Simulation summary

According to G0W0@r2SCAN, orthorhombic ordered Mg₀.₅Zn₀.₅O in Cmmm has a calculated electronic energy gap Eg in the G0W0 approximation of 4.65 eV. In experiments on Mg0.5Zn0.5O (alloy, P63mc), the band gap is 4.5 eV (film).

At the HSE06 level, Si5As6O25 in P1 shows a calculated band gap of 4.83 eV.

At the r2SCAN level, orthorhombic Ta₁₅C₁₄ in Immm shows a bulk modulus of 324 GPa.

At the r2SCAN+rVV10 level, triclinic EuAg₇Cd₄InSn₃Te₁₂S₄ in P1 shows a crystallographic density Dx of 5.86 g/cm^3, a decomposition energy ΔEd (compound minus competing phases) of 100 meV atom⁻¹ and a cohesive energy Ec of 3.04 eV/atom.

According to r2SCAN, monoclinic TiRh₃Al₂ in C2/m has a formation enthalpy of -1.10 eV/atom.

At the HSE06 level, monoclinic Cu₂CdSnSe₂S₂ in C2 shows a p-type Fermi surface complexity factor calculated with the HSE06 hybrid functional of 1.3, a hole mass mh along the lowest-mass direction with the HSE06 hybrid functional of 0.75 m0, a HSE06 hole effective mass along the heaviest direction of 1.04 m0, a minimum vertical separation between the two highest valence bands near the VBM (HSE06) of 0.02 eV, an assured valence-band Fermi surface complexity factor Nv*K* from HSE06 of 1.3 and an assured hole density-of-states effective mass (HSE06) of 1.03 m0.

At the derived from HSE06, and from the study of self-trapping (r2SCAN, with the carrier's self-interaction removed), with any spin-orbit correction level, triclinic Zn₇Ge(SH)₈Cl₈ in P1 shows a calculated energy gap, corrected for any spin-orbit coupling, minus the depth of the self-trapped hole (STH) state measured from the VBM of 1.78 eV.

At the r2SCAN+rVV10 level, trigonal LiY₂AgTe₄ in P3m1 shows a bulk modulus of 40 GPa.

At the r2SCAN+rVV10 level, LaThC2 in R-3m shows a formation enthalpy of -0.14 eV/atom.

According to r2SCAN, a native O interstitial (Oᵢ) in Ruddlesden-Popper Sr₂TiO₄ has a single-atom oxygen binding energy in the host of -0.68 eV, a relaxation volume Ω_rel of an interstitial oxygen atom of 7.5 Å3 and a change in total magnetic moment of the cell on adding one O atom of 0.00 Bohr magnetons.

At the r2SCAN level, the (111) surface plane of cubic Au₂HfAl in Fm3̄m shows an electron work function of 4.61 eV.

At the r2SCANh level, WSi2N4 in P63/mmc shows a cell volume per atom of 10.4 A^3/atom.

At the r2SCAN+rVV10 level, K3ScBr6 in R-3 shows a formation enthalpy of -1.97 eV/atom.

At the PBEsol level, the (010) surface of TiVB3 in Cmcm shows a surface energy γ of 4.09 J/m2.

At the r2SCAN+rVV10 level, hexagonal Sr₃SnO in P6₃/mmc shows a formation enthalpy of -1.73 eV/atom.

At the r2SCAN level, LaY3Hf2Ta2N10 in Pm shows a shear modulus of elasticity of 109 GPa and a tensile modulus of 272 GPa.